First-principles data

crystal & symmetry & case & method & remark & result & experiment \\
\hline
Ga6Te3Se2S & - & nanosheet & GGA-PBE & - & lattice constant a 3.962 Å; lattice constant b 23.11 Å; mean distance to the nearest neighbour 2.503 Å; height between the outermost atoms 5.203 Å; shortest distance from Se to its first shell of neighbours 2.489 Å; longest distance from Se to its first shell of neighbours 2.541 Å & - \\
PtHg4 & Im-3m, #229 & - & PET-OMat-S (machine-learned potential) & - & volume 26 Å³ per atom & volume = 23.83 Å³/atom (diffraction) \\
ordered BaZr0.5Ti0.5O3 & P4/mmm, #123 & - & B3LYP & - & theoretical smallest direct gap 3.745 eV & - \\
MnFeNiAl & F-43m, #216 & - & HSE06 & - & magnetic moment 1.0 μB per atom & - \\
LuSi2NbO8 & I-4m2, #119 & +3.6% (100) biaxial strain & GGA-PBEsol & - & energy relative to the unstrained cell 40.57 meV/atom; mean in-plane stress, positive in tension 15.96 GPa & - \\
AgZn & Pm-3m, #221 & same cell size and shape as AgCd & revPBE & - & density of states within about 0.2 eV of the Fermi level 0.289 states/eV per atom; mean Fermi velocity 13.98 10⁵ m/s & - \\
NbMoS3Se & P3m1, #156 & - & LDA & doubtful & density of states within about 0.4 eV of the Fermi level 0.373 states/eV per atom & - \\
Ni2Si & Fm-3m, #225 & - & GGA-PBE & - & volume 13 Å³ per atom & Ni2Si (P63/mmc): volume = 10.22 Å³/atom (diffraction) \\
ScInY2O6 & R3, #146 & -3% biaxial strain parallel to (10-10), zero out-of-plane strain & GGA-PBEsol & - & electron effective mass 0.49 electron masses & - \\
ordered Hf0.5Zr0.5Se2 & R-3m, #166 & -0.5% (0001) biaxial strain & GGA-PBEsol & - & volume 21 Å³ per atom & - \\
ordered MgGe0.5Si0.5N2 & Pc, #7 & under uniaxial strain of +3.6% in the [100] direction & GGA-PBE & - & electron effective mass 0.29 electron masses & - \\
HfVRe & Imma, #74 & - & r²SCAN & - & theoretical band gap 0.0 eV & - \\
ordered Mo0.25W0.75Se2 & - & nanosheet, same cell size and shape as MoW3S8 & GGA-PBEsol & - & electron affinity 3.7 eV & - \\
KY2AgO4 & C2/m & - & HSE06@PBE & - & theoretical band gap 3.6 eV & - \\
rock-salt ScN & - & - & GGA-PBE & without LO-TO splitting & highest zone-center phonon 283 cm⁻¹ & ScN (Fm-3m): highest zone-centre phonon = 340.7 cm⁻¹ (film, spectroscopic ellipsometry) \\
AlSb & Cmcm, #63 & - & PET-OMat-S (machine-learned potential) & without LO-TO splitting & highest zone-center phonon 236 cm⁻¹ & AlSb (F-43m): highest zone-centre phonon = 319 cm⁻¹ (infrared reststrahlen reflectivity) \\